Formula	Space group	Case	Theory	Remark	Result	experimental value
Rb3NaAu2P2	Pm	-	r2SCANh	-	theoretical direct gap Eg,dir 1.552 eV	-
Cd6BeS3Te4	R3m	P = 2 GPa	DFT-HSE06	-	average volume per atom 28.0 Å³/atom	-
2H-WSSe	P6_3mc	-	DFT (LDA)	-	theoretical VBM–CBM gap 0.00 eV	WSSe (P3m1): optical gap 1.84 eV (film, 1 layer, photoluminescence band centre)
Sr2FePbO6	I4/m	-	PBEsol+DMFT	not the ground state	largest long-lived d-shell local moment in the paramagnetic state 3.517 Bohr magnetons; largest equal-time local magnetic moment of any d shell 3.709 Bohr magnetons	-
FeZn	P4/mmm	-	DFT-PBEsol	-	average volume per atom 12.1 Å³/atom	-
CsBrCl2	P63/mmc	+3% biaxial strain in the (0001) plane, other dimensions held	GLLB-SC	doubtful	direction-averaged hole mass mh (harmonic mean) 3.214 mₑ	-
CaCoNiSi2	P4_2/mmc	-	DFT-HSE06	doubtful: it includes the strain energy of another functional's geometry	heat of formation -0.47 eV per atom	-
Ga3AlAs3Sb	R3m	-	B3PW91	-	theoretical VBM–CBM gap 0.98 eV	-